First-principles data

chalcostibite CuSbS2 (#62); LDA (remark: without LO-TO splitting); highest optical phonon frequency at Γ: 354 cm-1 [experiment: CuSbS2 (chalcostibite, Pnma): highest zone-centre phonon = 335 cm⁻¹ (film, Raman)]
FePS3 (#12); BEEF-vdW (remark: without LO-TO splitting); highest optical phonon frequency at Γ: 552 cm-1 [experiment: highest zone-centre phonon = 580 cm⁻¹ (at room temperature, by Raman scattering, on a single crystal)]
rock-salt EuTe (Fm-3m); LDA (remark: without LO-TO splitting); highest optical phonon frequency at Γ: 131 cm-1 [experiment: EuTe (Fm-3m): highest zone-centre phonon = 109.5 cm⁻¹ (film, 5 K, far-infrared transmission)]
rock-salt LiBr; GGA-PBEsol (remark: without LO-TO splitting); highest optical phonon frequency at Γ: 179 cm-1 [experiment: LiBr (Fm-3m): highest zone-centre phonon = 171 cm⁻¹ (film, 295 K, far-infrared transmission minimum)]
H-phase Ti2AlC; GGA-PBE (remark: without LO-TO splitting); highest optical phonon frequency at Γ: 642 cm-1
LiI (#225); PET-MAD, harmonic, on a structure that the potential relaxed and DFT didn't (remark: without LO-TO splitting); highest optical phonon frequency at Γ: 131 cm-1 [experiment: LiI (Fm-3m): highest zone-centre phonon = 144 cm⁻¹ (film, far-infrared transmission)]
chalcopyrite CdSiP2; r2SCAN0 (remark: without LO-TO splitting); highest optical phonon frequency at Γ: 499 cm-1
CaWO4 (#88); r2SCAN+D3 (remark: without LO-TO splitting); highest optical phonon frequency at Γ: 928 cm-1 [experiment: highest zone-centre phonon = 910 cm⁻¹ (spontaneous Raman)]